Calculated properties

Crystal  Symmetry  System  lab value  Functional  Remark  Result
Mn3Co4  I4mm  -  -  MEAM (force field)  without LO-TO splitting  top optical phonon 244 cm⁻¹
rhombohedral Ag8 In3 Sn1  R3m, #160  +1% uniaxial strain along [0001]  -  rev-vdW-DF2  -  density of states within about 0.4 eV of the Fermi level 0.353 states/eV per atom
hexagonal Ge1 Ni3 Si1 Ti1  P-6m2, #187  at 4 GPa  -  LAK  -  density of states within about 0.2 eV of the Fermi level 0.638 states/eV per atom
Sn2NiF6  P-3  spins alternating (0001) planes  -  HSE06  -  largest spin moment on one atom 1.794 μB
monoclinic Ca2 Nb2 O7  C2/m, #12  -  -  MACE-MPA-0 (machine-learned potential)  -  shear modulus (Hill average) 24.37 GPa; Young's modulus (Hill average) 66.03 GPa; Poisson's ratio (Hill average) 0.355; longitudinal speed of sound in a polycrystal 5.625 km/s; transverse speed of sound in a polycrystal 2.668 km/s; elastic Debye temperature 349.9 K
V4CrSe4  I4/m  -  -  PET-OMat-S (machine-learned potential)  -  bulk modulus 55 GPa
C14H14Cl2ZnN2O  P-1  -  a = 7.981, b = 16.462, c = 19.508 Å (single crystal, 293 K, single-crystal X-ray diffraction, on the paper's own axes)  HSE06+D3  -  density 1.633 g/cm³; mean distance to the nearest neighbour 1.233 Å; lattice constant a 7.872 Å; lattice constant b 9.090 Å; lattice constant c 10.38 Å; mean distance from the Zn site to its 5 nearest neighbours 2.285 Å
tetragonal Cu3 Ge1  I4/mmm, #139  -  -  HSE06  doubtful: it includes the strain energy of another functional's geometry  energy of formation 0.00 eV per atom